DFT results

With DFT-r2SCAN, we obtain for ordered Mg0.4Cd0.6S (space group Imm2, orthorhombic) a modulus of elasticity in shear of 19 GPa and a Young modulus of 51 GPa.
Calculations on YScB2O6 (space group P-1, triclinic) with DFT-r2SCAN yield a modulus of elasticity in shear of 98 GPa and a Young modulus of 248 GPa.
With DFT-PBEsol, we obtain for Cr2GeC MAX phase a modulus of elasticity in shear of 91 GPa and a Young modulus of 239 GPa. Measurements on it find a shear modulus of 80 GPa (ultrasound) and a Young's modulus of 245 GPa.
With r2SCAN+rVV10, we obtain for BaPbSn (space group P21/m, monoclinic) a modulus of elasticity in shear of 20 GPa and a Young modulus of 51 GPa.
Calculations on Na2Mn(SO4)2·2H2O (space group P21/c, monoclinic) with r2SCAN+U yield a modulus of elasticity in shear of 22 GPa and a Young modulus of 56 GPa.
With r2SCAN+rVV10, we obtain for Tl2TeO6 (space group P321) a modulus of elasticity in shear of 42 GPa and a Young modulus of 114 GPa.
With DFT-r2SCAN, we obtain for P3N5 (space group P21/c, monoclinic) a modulus of elasticity in shear of 102 GPa and a Young modulus of 242 GPa.
With DFT-r2SCAN, we obtain for Fe5PdGa6 (space group Immm, orthorhombic) a modulus of elasticity in shear of 59 GPa and a Young modulus of 155 GPa.
With DFT-r2SCAN, we obtain for Lu2Co3Ru (space group P63/mmc, hexagonal) (non-spin-polarized) a modulus of elasticity in shear of 62.5 GPa and a Young modulus of 167 GPa.
With DFT-r2SCAN, we obtain for scrutinyite (PbO2) a modulus of elasticity in shear of 46 GPa and a Young modulus of 123 GPa.
Calculations on CoRh2 (space group Pnma, orthorhombic) with DFT-r2SCAN yield a modulus of elasticity in shear of 101 GPa and a Young modulus of 264 GPa.
Calculations on ZnCO3·5H2O (space group P-1, triclinic) with r2SCAN+rVV10 yield a modulus of elasticity in shear of 14 GPa and a Young modulus of 35 GPa.
With r2SCAN+U, we obtain for Mn3Fe9O16 (space group Pm) a modulus of elasticity in shear of 65 GPa and a Young modulus of 173 GPa.
Calculations on LiGa3GeBiSb (space group R3m, rhombohedral) with r2SCAN+D4 yield a modulus of elasticity in shear of 34 GPa and a Young modulus of 84 GPa.
Calculations on K5BaNb6O18 (space group P4/mmm) with DFT-r2SCAN yield a modulus of elasticity in shear of 109 GPa and a Young modulus of 273 GPa.
With DFT-PBEsol, we obtain for TiNb2Fe4Al (space group P4/mmm, tetragonal) a modulus of elasticity in shear of 91 GPa and a Young modulus of 241 GPa.
Calculations on MnAs (space group P63/mmc, hexagonal) with DFT-r2SCAN yield a modulus of elasticity in shear of 42 GPa and a Young modulus of 107 GPa.
Calculations on Si4ON5H (space group Cm, monoclinic) with r2SCAN+rVV10 yield a modulus of elasticity in shear of 100 GPa and a Young modulus of 237 GPa.
With DFT-PBEsol, we obtain for ScHf2O6 (space group P-62m, hexagonal) a modulus of elasticity in shear of 87 GPa and a Young modulus of 235 GPa.
With DFT-r2SCAN, we obtain for FeNi2 (space group Immm, orthorhombic) a modulus of elasticity in shear of 85 GPa and a Young modulus of 225 GPa.
With r2SCAN+rVV10, we obtain for ordered Rb0.5Li0.5CuCl2 (space group I222, orthorhombic) a modulus of elasticity in shear of 8 GPa and a Young modulus of 20 GPa.
Calculations on Be8SiB4 (space group R3m) with DFT-r2SCAN yield a modulus of elasticity in shear of 166 GPa and a Young modulus of 369 GPa.
Calculations on Co2NiCu6 (space group P-3m1, trigonal) with DFT-r2SCAN yield a modulus of elasticity in shear of 65 GPa and a Young modulus of 175 GPa.
Calculations on ScGeIF5 (space group Cm, monoclinic) with r2SCAN+rVV10 yield a modulus of elasticity in shear of 17 GPa and a Young modulus of 42 GPa.
With r2SCAN+rVV10, we obtain for Zn3Fe2Al4Te12 (space group I-42m, tetragonal) a modulus of elasticity in shear of 20 GPa and a Young modulus of 50 GPa.
Calculations on HfTiMnC (space group I4mm, tetragonal) with DFT-r2SCAN yield a modulus of elasticity in shear of 105 GPa and a Young modulus of 252 GPa.
With DFT-r2SCAN, we obtain for ScIr5PtSnB (space group Imm2) a modulus of elasticity in shear of 118 GPa and a Young modulus of 308 GPa.
Calculations on orthorhombic InS (space group Pnnm) with r2SCAN+rVV10 yield a modulus of elasticity in shear of 21.6 GPa and a Young modulus of 53.6 GPa.
With r2SCAN+rVV10, we obtain for FrAcPo2 (space group R-3m, rhombohedral) a modulus of elasticity in shear of 13 GPa and a Young modulus of 33 GPa.
With DFT-r2SCAN, we obtain for wurtzite AgBr (space group P63mc, hexagonal) a modulus of elasticity in shear of 2 GPa and a Young modulus of 7 GPa. In experiments on AgBr (Fm-3m), the shear modulus is 8.8 GPa and the Young's modulus is 24.7 GPa.
With r2SCAN+U, we obtain for Mg7V5O12 (space group Cm, monoclinic) a modulus of elasticity in shear of 122 GPa and a Young modulus of 296 GPa.
Calculations on CoFe2In3AlO10 (space group P2/m, monoclinic) with r2SCAN+U yield a modulus of elasticity in shear of 73 GPa and a Young modulus of 194 GPa.